{"compound": "MnFeAs", "space_group": "P-62m", "system": "ε_biax = +2% in the (0001) plane", "method": "PBEsol", "atomic volume [Å³ per atom]": 12.6, "observed": "unstrained MnFeAs (P-62m): volume = 13.38 Å³/atom (diffraction)"}
{"compound": "cubic tantalum(III) nitride", "method": "PBEsol", "remark": "without LO-TO splitting", "ω_max(Γ) [cm^-1]": 410}